Calculated properties

Compound  Space group  System  Functional  Remark  Result  experiment
CuAu-I Al0.5Ga0.5As  -  uniaxial [100] strain of -0.5%  r2SCAN  -  energy relative to the unstrained cell 0.217 meV/atom; uniaxial stress, positive in tension -0.610 GPa  -
lead  #225  -  PBE  -  bulk modulus 40 GPa  bulk modulus = 43 GPa (fcc)
Ga3PAs2  #9  (010) biaxial strain, ε = +0.75%  PBEsol  -  hole mass (harmonic mean over directions) 0.120 m_e; energy relative to the unstrained cell 1.090 meV/atom; mean in-plane stress, positive in tension 1.190 GPa  -
monoclinic Nb6C5  C2/m  -  LDA  -  lattice constant a 5.424 Å; lattice constant b 9.373 Å; lattice constant c 5.414 Å; density 7.912 g/cm³; mean distance to the nearest neighbour 2.127 Å; β of the conventional cell 109.6 °  a = 5.447, b = 9.435, c = 5.447 Å (diffraction, on the paper's own axes)
ordered Hg0.25Zn0.75S0.5Se0.5  #156  -  r2SCAN  without LO-TO splitting  highest zone-center phonon 335 cm-1  -
GeSi2N4  #11  +1.6% axial strain along [010] at fixed cross-section  GFN1-xTB (tight binding)  -  energy relative to the unstrained cell 3.122 meV/atom; uniaxial stress, positive in tension 5.277 GPa  -
YAu2Tl  #225  at 1.5 GPa  PBEsol  -  lowest optical phonon at the zone centre (negative if imaginary) 73.00 cm⁻¹  -
MnCoAlSi  #216  uniaxial [111] strain of +0.75%  PET-OMat-S (machine-learned potential)  -  energy relative to the unstrained cell 0.504 meV/atom; uniaxial stress, positive in tension 1.895 GPa  -